Calculated properties

Experiment gives undoped SnSr2O4 (Cmce) an optical gap of 4.6 eV (roughly, at an unstated temperature, by optical absorption). Within optB88-vdW, a Ru$_\text{Sn}$ center in tetragonal SnSr$_2$O$_4$ (P4$_2$/ncm) (on 1 of 4 sublattice sites) is found to have a theoretical widest band gap in the vicinity of the Fermi level of 0.980 eV and a theoretical ε(lowest unoccupied) − ε(highest occupied) of 0.000 eV. Within HISS, RaAgSF (P4/nmm) is found to have a theoretical widest band gap in the vicinity of the Fermi level of 2.726 eV and a theoretical ε(lowest unoccupied) − ε(highest occupied) of 2.726 eV. A Te$_\text{Se}$ center (next to 2 Pt and 1 Zr) in monoclinic PtZr$_2$HfSe$_8$ (P2/m) (on 1 of 16 sublattice sites) was studied in rev-vdW-DF2, where its theoretical widest band gap in the vicinity of the Fermi level equals 0.413 eV and its theoretical ε(lowest unoccupied) − ε(highest occupied) equals 0.413 eV. Within DFT (r2SCAN), a neutral Va$_\text{P}$ center in triclinic VMnMgP$_2$O$_8$F$_2$ (P-1) (30-atom supercell) is found to have a theoretical widest band gap in the vicinity of the Fermi level of 0.961 eV and a theoretical ε(lowest unoccupied) − ε(highest occupied) of 0.414 eV. Within hybrid DFT (HSE06), a neutral Vac$_\text{Al}$ center (site 1 of 3) in monoclinic Al$_3$GaIn$_2$P$_6$ (Pm) (24-atom supercell) is found to have a theoretical widest band gap in the vicinity of the Fermi level of 1.221 eV, a theoretical ε(lowest unoccupied) − ε(highest occupied) of 0.000 eV, a total magnetization of the cell of 1 Bohr magnetons and a maximum local spin moment of 0.443 Bohr magnetons. Experiment gives MgO2 (Pa-3) an optical gap of 4.41 eV (nanostructure, UV-Vis absorption). A Mo$_\text{Mg}$ center in cubic MgO$_2$ (on 1 of 16 sublattice sites) was studied in hybrid DFT (HSE06), where its theoretical widest band gap in the vicinity of the Fermi level equals 3.038 eV and its theoretical ε(lowest unoccupied) − ε(highest occupied) equals 2.264 eV. Within r2SCAN+rVV10, trigonal CoCs$_2$S$_2$F (P-3m1) is found to have a theoretical widest band gap in the vicinity of the Fermi level of 1.352 eV and a theoretical ε(lowest unoccupied) − ε(highest occupied) of 1.352 eV. Within hybrid DFT (HSE06), rhombohedral AuK$_2$Cs$_3$As$_2$ (R-3m) is found to have a theoretical widest band gap in the vicinity of the Fermi level of 1.478 eV and a theoretical ε(lowest unoccupied) − ε(highest occupied) of 1.478 eV. Within DFT (r2SCAN), Mn substituting for Cu in Cu3TaS3Te (R3m) (1 in 12) is found to have a theoretical widest band gap in the vicinity of the Fermi level of 0.630 eV and a theoretical ε(lowest unoccupied) − ε(highest occupied) of 0.630 eV. Sn substituting for As in Ga2AlAsSb2 (C222) (12.5% Sn) was studied in SCAN, where its theoretical widest band gap in the vicinity of the Fermi level equals 0.315 eV and its theoretical ε(lowest unoccupied) − ε(highest occupied) equals 0.000 eV. BaNiO2 (#63) was studied in hybrid DFT (HSE06), where its theoretical widest band gap in the vicinity of the Fermi level equals 2.771 eV and its theoretical ε(lowest unoccupied) − ε(highest occupied) equals 2.771 eV. A Ge$_\text{B}$ center in orthorhombic Ba$_4$B$_2$N$_4$O (Cmce) (on 1 of 8 sublattice sites) was studied in DD-RSH-CAM, where its theoretical widest band gap in the vicinity of the Fermi level equals 2.880 eV, its theoretical ε(lowest unoccupied) − ε(highest occupied) equals 2.880 eV, its total magnetization of the cell equals 1 Bohr magnetons and its maximum local spin moment equals 0.261 Bohr magnetons.